First-principles data

With r²SCAN, we obtain for Cr2B3 (space group Cmcm) a volume of 8.0 Å³/atom. Experimentally, Cr2B3 (Cmcm) has a volume of 8.10 Å³/atom (diffraction). With r²SCAN, we obtain for GaCoHf (space group #189) a density of 11.27 g/cm³, an energy above competing phases of -7 meV/atom, a cohesive energy of 5.16 eV/atom and a states at Fermi level of 0.58 per eV per atom. With r²SCAN, we obtain for the (100) surface plane of D0a Cu$_3$Ti a work function of 4.64 eV. With r2SCANh, we obtain for YS2 (space group C2/m) a calculated band gap of 2.84 eV. Calculations on Pr2Mn3CoGe4 (space group P-4m2) with PBEsol yield a density of 7.82 g/cm³, an energy above competing phases of 25 meV/atom and a states at Fermi level of 0.48 per eV per atom. Calculations on the (010) surface plane of SrLiB$_3$S$_6$ (space group #9) with r2SCAN+rVV10 (remark: perhaps lowered by a distortion) yield a surface energy of 0.66 J/m2. With r²SCAN, we obtain for the (100) surface plane of cubic antiperovskite Na$_3$OI a surface energy of 0.34 J/m2. Calculations on Ga$_2$Co$_3$Ge$_2$ (space group #71) with r²SCAN yield a bulk modulus of 153 GPa. With HSE06, we obtain for GeO (space group #19) a calculated least direct gap of 1.67 eV. With r²SCAN, we obtain for RhMo$_5$V$_6$ (space group #71) an energy of formation of -0.22 eV/atom. Calculations on Ni$_4$Zr$_3$Si$_4$ (space group #71) with r²SCAN yield a net moment of 0.00 μB/atom. With r²SCAN, we obtain for Be$_8$Ru$_3$Ti (space group #156) a shear modulus of 144 GPa and a Young's modulus of 347 GPa. With r²SCAN, we obtain for Fe11Si5 (space group Pm-3m) a density of 7.39 g/cm³, an energy above competing phases of 64 meV/atom, a cohesive energy of 4.83 eV/atom and a states at Fermi level of 0.53 per eV per atom. Calculations on Ba$_6$N$_3$Br$_2$F (space group #12) with r²SCAN yield an energy of formation of -1.57 eV/atom. With r²SCAN, we obtain for RuCoSrO$_5$ (space group #15) an energy of formation of -1.74 eV/atom. With G₀W₀@HSE06, we obtain for CuNa$_4$O$_3$ (space group #9) a least direct gap within one spin by G0W0 from HSE06 of 4.25 eV, a splitting of the conduction edge between the spins by G0W0 from HSE06 of 0.09 eV, a band gap by G0W0 from HSE06 of 4.16 eV and a splitting of the valence edge between the spins by G0W0 from HSE06 of 0.16 eV. With r²SCAN, we obtain for ordered Mg$_{0.5}$Hg$_{0.5}$Te (space group #122) a bulk modulus of 39 GPa. With LDA, we obtain for chalcopyrite MgSiP$_2$ (space group #122) a density of 2.34 g/cm³ and an energy above competing phases of -37 meV/atom. Experiment gives MgSiP2 (I-42d) a density of 2.3 g/cm³ (chalcopyrite, 298 K, X-ray). Calculations on the (001) surface plane of ordered CdSnAs$_{1.5}$P$_{0.5}$ (space group #5) with r2SCAN+rVV10 yield an ionization energy of 4.84 eV. Calculations on PtThP (space group #187) with derived from the RPA on the volume (on r2SCAN's orbitals) yield a mass of Th per volume by the RPA of 6.37 g/cm³. With r²SCAN, we obtain for AlCo$_6$La$_{12}$ (space group #204) an energy of formation of -0.04 eV/atom. Calculations on Si$_7$C (space group #215) with r²SCAN yield a shear modulus of 81 GPa and a Young's modulus of 197 GPa. With r²SCAN, we obtain for TaTiN (space group #156) a net moment of 0.00 μB/atom. With r2SCAN+rVV10, we obtain for VNiAs (space group Pnma) a net moment of 0.00 μB/atom.